Computed values

At the r2SCAN+rVV10 level, a sheet of CoSb2O3Br2 (remark: not the ground state) shows a calculated widest DOS gap near the Fermi level E$_F$ of 1.812 eV and a calculated highest occupied to lowest unoccupied eigenvalue gap of 1.812 eV.
According to PBE0, Cu substituting for Pd (6-fold site) in MgPd3O6 [Cmmm] (1 in 12) (remark: doubtful: the run may have ended in a false, metastable or unconverged electronic or spin state) has a calculated widest DOS gap near the Fermi level E$_F$ of 0.816 eV, a total spin magnetic moment of the cell of 0.500 μB and a max. atomic spin moment m$_s$ of 0.184 μB.
At the BLYP level, CaTi2O4-type MgAl$_2$O$_4$ shows a calculated widest DOS gap near the Fermi level E$_F$ of 5.501 eV and a calculated highest occupied to lowest unoccupied eigenvalue gap of 5.501 eV.
According to RS-DDH, a neutral Sr vacancy in SrAl2S4 [Cccm] (28-atom cell) has a calculated widest DOS gap near the Fermi level E$_F$ of 3.885 eV, a calculated highest occupied to lowest unoccupied eigenvalue gap of 1.349 eV, a total spin magnetic moment of the cell of 2 μB and a max. atomic spin moment m$_s$ of 0.547 μB.
At the DD-r2SCANH level, NaO2Br [P21/c] shows a calculated widest DOS gap near the Fermi level E$_F$ of 5.340 eV and a calculated highest occupied to lowest unoccupied eigenvalue gap of 5.340 eV.
According to DFT-r2SCAN, the point defect Mg$_{Li}$ (site 3 of 3) in Li$_3$TaO$_4$ [P2/c, No. 13] (1 out of 12) has a calculated widest DOS gap near the Fermi level E$_F$ of 4.139 eV and a calculated highest occupied to lowest unoccupied eigenvalue gap of 0.110 eV. Experimentally, undoped Li3TaO4 (alloy, Fm-3m) has a band gap of 4.65 eV.
At the DFT-HSE06 level, the point defect V$_{Ge}^{0}$ in KLaGeS$_4$ [P2$_1$, No. 4] (supercell size: 28 atoms) shows a calculated widest DOS gap near the Fermi level E$_F$ of 2.599 eV and a calculated highest occupied to lowest unoccupied eigenvalue gap of 2.599 eV. In experiments on undoped KLaGeS4 (monoclinic, P21), the band gap is 3.4 eV.
According to DFT (LDA), the point defect N$_{O}$ in MgHOF [Pnma, No. 62] (1 out of 8) (remark: doubtful) has a calculated widest DOS gap near the Fermi level E$_F$ of 2.973 eV.